Fr2Rb3H5 (space group C2/m)
functional: r²SCAN+rVV10
calculated least direct gap: 2.80 eV
calculated band gap with spin-orbit coupling: 2.79 eV
calculated least direct gap with spin-orbit coupling: 2.79 eV

Na<sub>2</sub>Li<sub>2</sub>SeS (space group #99)
functional: hybrid DFT (HSE06)
calculated least direct gap: 3.71 eV
calculated band gap with spin-orbit coupling: 3.62 eV

ilmenite-type silver antimonate
functional: hybrid DFT (HSE06)
calculated least direct gap: 1.85 eV
calculated band gap with spin-orbit coupling: 1.79 eV
calculated least direct gap with spin-orbit coupling: 1.81 eV
lab value: optical gap 2.5 eV (at room temperature, by spectroscopic ellipsometry, on a pressed pellet); AgSbO3 (Fd-3m): band gap 2.3 eV (powder, spectroscopic ellipsometry)

C<sub>17</sub>H<sub>21</sub>NO (space group #2)
functional: hybrid DFT (HSE06)
calculated least direct gap: 4.19 eV
calculated band gap with spin-orbit coupling: 4.19 eV

SrV<sub>2</sub>O<sub>5</sub> (space group #59)
functional: hybrid DFT (HSE06)
calculated least direct gap: 3.33 eV

Tl3ThF7 (thallium thorium fluoride) (space group #8)
functional: hybrid DFT (HSE06)
calculated least direct gap: 5.40 eV
calculated band gap with spin-orbit coupling: 5.02 eV
calculated least direct gap with spin-orbit coupling: 5.23 eV

BaBiCuTe<sub>3</sub> (space group #11)
functional: hybrid DFT (HSE06)
calculated least direct gap: 1.28 eV
calculated band gap with spin-orbit coupling: 0.46 eV
calculated least direct gap with spin-orbit coupling: 0.49 eV

C<sub>24</sub>H<sub>44</sub>Cu<sub>2</sub>O<sub>10</sub> (space group #2)
functional: hybrid DFT (HSE06)
calculated least direct gap: 4.12 eV

K<sub>10</sub>O<sub>3</sub>Br<sub>4</sub> (space group #139)
functional: hybrid DFT (HSE06)
calculated least direct gap: 2.19 eV
calculated band gap with spin-orbit coupling: 2.19 eV

MgV4S8 (space group P-1)
functional: hybrid DFT (HSE06)
calculated least direct gap: 1.11 eV

C<sub>16</sub>H<sub>14</sub>O<sub>6</sub>Zn (space group #4)
functional: hybrid DFT (HSE06)
calculated least direct gap: 3.51 eV
calculated band gap with spin-orbit coupling: 3.50 eV

Ge<sub>5</sub>Te<sub>4</sub>Se (space group #12)
functional: GW (G0W0@HSE06)
calculated least direct gap: 0.39 eV
quasiparticle weight at valence top: 0.78
quasiparticle weight at conduction bottom: 0.78

YVF<sub>5</sub> (space group #15)
functional: r²SCAN+U
calculated least direct gap: 2.82 eV

AcAgS<sub>2</sub> (space group #113)
functional: hybrid DFT (HSE06)
calculated least direct gap: 2.22 eV
calculated band gap with spin-orbit coupling: 2.22 eV
calculated least direct gap with spin-orbit coupling: 2.22 eV

CoCrWO<sub>6</sub> (space group #102)
functional: hybrid DFT (HSE06)
calculated least direct gap: 2.36 eV
calculated band gap with spin-orbit coupling: 2.16 eV

Ca<sub>6</sub>RuO<sub>8</sub> (space group #225)
functional: hybrid DFT (HSE06)
calculated least direct gap: 2.15 eV

Na<sub>3</sub>Tl(TeO<sub>3</sub>)<sub>2</sub> (space group #147)
functional: hybrid DFT (HSE06)
calculated least direct gap: 3.81 eV
calculated band gap with spin-orbit coupling: 3.59 eV
calculated least direct gap with spin-orbit coupling: 3.73 eV

Rb<sub>2</sub>BaPa<sub>2</sub>O<sub>7</sub> (space group #139)
functional: hybrid DFT (HSE06)
calculated least direct gap: 4.98 eV
calculated band gap with spin-orbit coupling: 4.54 eV
calculated least direct gap with spin-orbit coupling: 4.54 eV

C<sub>15</sub>H<sub>14</sub>ClN (space group #9)
functional: hybrid DFT (HSE06)
calculated least direct gap: 3.42 eV
calculated band gap with spin-orbit coupling: 3.40 eV

Na<sub>4</sub>Mg(SCN)<sub>6</sub> (space group #163)
functional: DFT (r2SCAN)
calculated least direct gap: 4.90 eV

Tl3CePm2S6 (space group C2/m)
functional: r²SCAN+rVV10
remark: 4f levels left out
calculated least direct gap: 0.92 eV

Bi<sub>3</sub>SeCl<sub>7</sub> (space group #156)
functional: hybrid DFT (HSE06)
calculated least direct gap: 3.51 eV
calculated band gap with spin-orbit coupling: 2.42 eV
calculated least direct gap with spin-orbit coupling: 2.73 eV

CaBi<sub>2</sub>O<sub>5</sub> (space group #15)
functional: hybrid DFT (HSE06)
calculated least direct gap: 0.68 eV
calculated band gap with spin-orbit coupling: 0.46 eV
calculated least direct gap with spin-orbit coupling: 0.66 eV

CsKHfSe<sub>3</sub> (space group #15)
functional: hybrid DFT (HSE06)
calculated least direct gap: 2.80 eV
calculated band gap with spin-orbit coupling: 2.60 eV
calculated least direct gap with spin-orbit coupling: 2.79 eV